Bi0.75La0.25VO4 (space group I41/amd, no. 141), random mixed crystal by DFT-r2SCAN → formation energy -2.41 eV per atom
rhombohedral PaOBr2 (space group R3m, no. 160) by r²SCAN+rVV10 → formation energy -2.56 eV per atom
Cu2ZnSi0.625Ge0.375S4 (space group Pmn21, no. 31), random mixed crystal by DFT-r2SCAN → formation energy -0.63 eV per atom
tetragonal LaScSb (space group I4/mmm, no. 139) by r²SCAN+rVV10 → formation energy -1.05 eV per atom
GaSb0.889As0.111 (space group F-43m), random alloy by r²SCAN+rVV10 → formation energy -0.22 eV per atom
InCrF3 (space group C2/m) by r²SCAN+U+rVV10 → formation energy -2.26 eV per atom
YTa0.9Nb0.1O4 (space group C2/c, no. 15), random mixed crystal by DFT-r2SCAN → formation energy -3.55 eV per atom
NiRhSi (space group Pnma, no. 62), random mixed crystal by DFT-r2SCAN → formation energy -0.64 eV per atom
Ni0.233Rh0.767Al (space group Pm-3m), random alloy by DFT-r2SCAN → formation energy -1.03 eV per atom
Cu0.625Ag0.375GaSe2 (space group I-42d), random alloy by DFT-r2SCAN → formation energy -0.55 eV per atom
Cu3Sb0.125As0.875S4 (space group I-42m, no. 121), random mixed crystal by DFT-r2SCAN → formation energy -0.29 eV per atom
monoclinic ZrNbSe4 (space group C2/m, no. 12) by r²SCAN+rVV10 → formation energy -1.23 eV per atom
Nb2Al0.25In0.75C (space group P63/mmc, no. 194), random mixed crystal by DFT-r2SCAN → formation energy -0.54 eV per atom
YGa0.767Si0.233 (space group Cmcm, no. 63), random mixed crystal by DFT-r2SCAN → formation energy -0.81 eV per atom
LaV0.875Ti0.125O3 (space group Pnma), random alloy by r²SCAN+U → formation energy -3.31 eV per atom
eulytine-type Bi4Ge3O12 by DFT-r2SCAN → formation energy -1.60 eV per atom
CaSrN (space group R-3m, no. 166), random mixed crystal by r²SCAN+rVV10 → formation energy -0.82 eV per atom
Cu5Sc5O13 (space group P1) by DFT-r2SCAN → formation energy -2.37 eV per atom
orthorhombic BaNiO2 (space group Cmcm, no. 63) by DFT-r2SCAN → formation energy -2.06 eV per atom
cubic Bi4Si3O12 (space group I-43d, no. 220) by DFT-r2SCAN → formation energy -2.18 eV per atom
Cr0.375Mg0.625O (space group Fm-3m, no. 225), random mixed crystal by DFT-r2SCAN (remark: The cell didn't keep the structure that is given, since it was strained by 7%, so its values are those of a distorted form) → formation energy -2.47 eV per atom
rhombohedral RaGa2I6 (space group R3, no. 146) by r²SCAN+rVV10 → formation energy -1.01 eV per atom
CoF2 (space group Fm-3m) by r²SCAN+U → formation energy -2.33 eV per atom [measured: CoF2 (P42/mnm): formation enthalpy -674 kJ/mol (powder, 298 K, solid-electrolyte emf against Ni/NiF2)]
monoclinic ordered Mg0.75Zn0.25O (space group Cm, no. 8) by DFT-r2SCAN → formation energy -2.56 eV per atom
Mg0.524Y0.476NiSb (space group F-43m, no. 216), random mixed crystal by DFT-r2SCAN → formation energy -0.66 eV per atom
YCr0.5Ti0.5O3 (space group Pnma, no. 62), random mixed crystal by r²SCAN+U → formation energy -3.40 eV per atom
tetragonal Ti4TaC4 (space group I4/m, no. 87) by DFT-r2SCAN → formation energy -0.90 eV per atom
Co0.5Mg0.5F2 (space group P42/mnm), random alloy by r²SCAN+U → formation energy -3.10 eV per atom
monoclinic Cu2ZnSnTe3Se (space group Cm, no. 8) by r²SCAN+rVV10 → formation energy -0.29 eV per atom
Sr4Mn3O10 (space group Cmce) by r²SCAN+U → formation energy -2.63 eV per atom
Pd2Ge0.238As0.762 (space group P-62m, no. 189), random mixed crystal by DFT-r2SCAN → formation energy -0.40 eV per atom
Zr0.641Ti0.359S2 (space group P-3m1, no. 164), random mixed crystal by r²SCAN+rVV10 → formation energy -1.68 eV per atom